α-GeSe (space group Pnma), sheet, 2 layers by HSE06@PBE => VBM depth below vacuum 4.8 eV; vs experimental value: GeSe (orthorhombic (GeS-type, Pnma)): ionisation energy 5.47 eV (photoemission)
(11-20) GaAlNP surface (space group P3m1, #156), 5.2 Å film by DFT (LDA) => VBM depth below vacuum 5.5 eV
In2SeS (space group R3m, #160), freestanding sheet, 4 layers by DFT (LDA) (remark: doubtful) => VBM depth below vacuum 5.3 eV
(110) ZB InP surface, 10.5 Å film by DFT-PBE => VBM depth below vacuum 5.2 eV; vs experimental value: ionisation energy 5.69 eV ((110) face, photothreshold)